Computed values

| Formula | Symmetry | System | Theory | Remark | Computed band gap [eV] | expt. |
|---|---|---|---|---|---|---|
| Na2PtC6N6 | P-31m, No. 162 | biaxial ε∥ = +0.5%, (0001) plane | r2SCAN | - | 5.91 | - |
| TiTa2NbS8 | P2/m | +1.8% shear strain between [100] and [001] | HISS | - | 0.00 | - |
| Cd4Hg2SeTe5 | Cm, No. 8 | pressure: 1 GPa | HSE06 | - | 0.90 | - |
| Ba2Nb5O9 | P4/mmm, No. 123 | - | WC | - | 0.00 | - |
| VNb2TaSi4 | Pmmm | at 12 GPa | rSCAN | - | 0.00 | - |
| BaGe3Te4 | Pm | - | HSE06 | - | 0.84 | - |
| Mg3Y3AgCuZn | P-6 | - | AM05 | - | 0.00 | - |
| RuPtCu2Al2 | Fmm2, No. 42 | lattice fixed to that of RuCoCu2Al2 | HSEsol | - | 0.00 | - |
| Ga5Sb2AsTe3 | Pmm2, No. 25 | lattice fixed to that of Ga5Sb2AsSe3 | HSE06 | - | 0.54 | - |
| NiZnC4N4 | P42/mcm, No. 132 | pressure: 3 GPa | LDA | - | 3.09 | - |
| Ta2O5 (tantalum(V) oxide) | Pmmn, No. 59 | [100] axis strained uniaxially by -1% | HSE06 | - | 3.63 | unstrained Ta2O5 (Amm2): band gap = 4.0 eV (powder, diffuse reflectance) |
| SrCaNb2O6 | Pmn21 | +2.25% uniaxial strain along [010], other dimensions held | PBEsol+DMFT | - | 0.00 | - |
| C4H6N4O4 | R-3 | at 2 GPa | HSE06+D3(BJ) | - | 4.32 | - |
| PtGeF4 | Pmn21, No. 31 | lattice fixed to that of NiGeF4 | LDA | - | 0.00 | - |
| CoGeF4 | C2/c, No. 15 | pressure: 3 GPa | HISS | - | 5.50 | - |
| TiVCr2N4 | Pmmm | at 6 GPa | HSE06 | doubtful | 0.00 | - |